Formula  Symmetry  System  Functional  Remark  Result  lab value
GaAlNAs  Pmm2  +5.4% shear strain between [001] and [100]  DFT (PBE)  -  mean NN distance 2.104 Å; smallest first-neighbour distance of nitrogen 1.965 Å; longest N bond length in the first coordination shell 2.115 Å  -
Ta$_{7}$Ti  No. 10  -  DFT (PBE)  -  DOS near E$_{F}$ (about ±0.2 eV) 1.495 states/eV per atom  -
InBP2  P-4m2  -  PET-OMAD-S (machine-learned potential)  -  average volume per atom 17.5 Å^3/atom  -
WNb$_{3}$O$_{8}$  No. 65  -2% (010) biaxial strain  DFT (r2SCAN)  -  calculated bandgap energy 0.00 eV  -
ordered HgGaS$_{0.25}$Se$_{1.75}$  No. 156  under an applied pressure of 2 GPa  AM05  -  DOS near E$_{F}$ (about ±0.4 eV) 0.471 states/eV per atom  -
WSTe  R3m  -  PBE+D3(BJ)  -  elastic constant C$_{33}$ 69.78 GPa; elastic constant C$_{44}$ 22.41 GPa; Poisson's ratio (Hill) 0.215  -
Bi$_{2}$FeO$_{4}$  No. 130  -  DFT (r2SCAN)  -  net magnetic moment μ 0.00 μ_B/atom  -
NbHfCl$_{6}$  No. 225  -  DFT (PBE)  -  DOS near E$_{F}$ (about ±0.2 eV) 0.745 states/eV per atom  -
Bi$_{2}$Y  No. 64  -  DFT (PBEsol)  -  DOS near E$_{F}$ (about ±0.4 eV) 0.427 states/eV per atom  -
TiSrO$_{3}$  No. 194  +3.6% (0001) biaxial strain  CHGNet 0.3.0 (machine-learned potential)  -  average volume per atom 13.3 Å^3/atom  unstrained TiSrO3 (Pm-3m): volume = 11.91 Å³/atom (diffraction)
Sc$_{2}$O$_{3}$  No. 43  -  HSEsol  -  calculated E$_{g}$^dir 4.589 eV  Sc2O3 (bixbyite, Ia-3): band gap = 6.3 eV
LuCo4B  P6/mmm  no spin  DFT (PBEsol)  -  average volume per atom 11.4 Å^3/atom  -
La2Co2AlAs  P4mm  -  DFT (PBE)  -  calculated bandgap energy 0.00 eV  -
Al$_{2}$LuLaO$_{6}$  No. 123  under an applied pressure of 10 GPa  r2SCAN+rVV10  -  calculated bandgap energy 3.76 eV  -
Lu4Ag2LiCuS8  Cm  -2.25% biaxial strain in the (001) plane  PBEsol+D3(BJ)  doubtful  average electron effective mass 0.81 m_0  -
ordered Hf$_{0.5}$Zr$_{0.5}$Al$_{3}$  No. 107  -  DFT (PBE)  doubtful: it includes the strain energy of another functional's geometry  enthalpy of formation -0.44 eV per atom  -